Calculated properties

ordered Sn₀.₃₇₅Ge₀.₃₇₅Si₀.₂₅ (P3m1, No. 156), under biaxial strain of -1% in the (11-20) plane by DFT (PBEsol) -> V/N 25.9 Å³/atom
In₂GaN₂As (P3m1, No. 156), +1% [0001] uniaxial strain by PBE+D3 -> V/N 18.3 Å³/atom
MnCoSn₂O₆ (R3, No. 146) by rigid-ion Morse (force field) (remark: not the ground state) -> V/N 11.5 Å³/atom
ordered Sn₀.₂₅Ge₀.₇₅O₂ (C2/m, No. 12), +1% [001] uniaxial strain by rigid-ion Morse (force field) -> V/N 10.0 Å³/atom
Te₃SeO₁₂ (P4/m, No. 83), P = 5 GPa by DFT (PBEsol) -> V/N 12.0 Å³/atom
Pb2SnTiO6 (Pmm2) by DFT (PBE) -> V/N 14.9 Å³/atom
EuBF₄Cl (Pmn2₁, No. 31) by PBE+U -> V/N 15.3 Å³/atom
Zr₂Ti₄NbN₇ (R-3m, No. 166), under biaxial strain of +1.5% in the (0001) plane by DFT (PBE) -> V/N 10.7 Å³/atom
ZrSe₂ (P-3m1, No. 164) by PBE+D3(BJ) -> V/N 24.3 Å³/atom
AsSbSTe₂ (R3m, No. 160), P = 4 GPa by DFT-LDA -> V/N 24.0 Å³/atom
full-Heusler FeCo₂Ge by r2SCAN meta-GGA -> V/N 11.6 Å³/atom
ScInAlN₃ (P-3m1, No. 164), P-3m1 ordering, 33% unlike pairs by r2SCAN meta-GGA -> V/N 10.8 Å³/atom
D023 ZrAl3 (I4/mmm), at 10 GPa by r2SCAN meta-GGA -> V/N 15.9 Å³/atom; vs lab value: ZrAl3 (I4/mmm) at ambient pressure: volume 17.28 Å³/atom (diffraction)
ordered NaMg₀.₅Cd₀.₅ (P6₃/mmc, No. 194), +3% [1-100] uniaxial strain by DFT-LDA -> V/N 26.0 Å³/atom
Sr₂HfSnO₆ (P4/mmm, No. 123), P = 10 GPa by DFT (PBEsol) -> V/N 12.9 Å³/atom
CaCuO₂ (P4/mmm, No. 123) by DFT-LDA -> V/N 11.2 Å³/atom